Q: What does PBEsol give for monoclinic Ti3HfSi4 (space group Pm) (Pm configuration, 40% heteroatomic pairs)?
A: The volume per atom is 15.1 Å³/atom.

Task: estimate the GFN1-xTB (tight binding) result for monoclinic AlGaAs2 (space group Cm) (-0.8% biaxial strain parallel to (100)).
Answer: volume per atom 22.5 Å³/atom

Task: estimate the r2SCAN result for rocksalt LaP (space group Fm-3m).
Answer: volume per atom 28.0 Å³/atom
Measurements on LaP (Fm-3m) find a volume of 27.18 Å³/atom (diffraction).

Task: estimate the PBE result for hexagonal La2O3 (space group P6/mmm) (starting from the P321 structure).
Answer: volume per atom 23.1 Å³/atom
As measured, La2O3 (Ia-3) has a volume of 18.62 Å³/atom (diffraction).

Task: estimate the RPBE result for trigonal Ni2Ir3Cu (space group P3m1).
Answer: volume per atom 13.5 Å³/atom

Task: estimate the MACE-MPA-0 (machine-learned potential) result for Li2TaNbO6 (space group R-3) (+2% uniaxial strain along [11-20]).
Answer: volume per atom 11.1 Å³/atom

Task: estimate the PBE result for MgCd2Co3O6 (space group P3m1).
Answer: volume per atom 13.5 Å³/atom

Q: What does MACE-MPA-0 (machine-learned potential) give for monoclinic NiTiGeSi (space group Pm) (+0.8% biaxial strain parallel to (001))?
A: The volume per atom is 14.5 Å³/atom.

Q: What does PBE give for L12 NiPt3 (+0.5% biaxial strain parallel to (001))?
A: The volume per atom is 14.6 Å³/atom.

Task: estimate the r2SCAN result for tetragonal Ga3AsSb2 (space group I-4m2).
Answer: volume per atom 26.8 Å³/atom

Q: What does PBEsol give for tetragonal Ni3CoFe4 (space group I4/mmm) (uniaxial strain ε = +1.5% along [001])?
A: The volume per atom is 10.8 Å³/atom.

Q: What does PBE give for In5AlSb6 (space group Cm) (+0.75% uniaxial strain along [010])?
A: The volume per atom is 35.5 Å³/atom.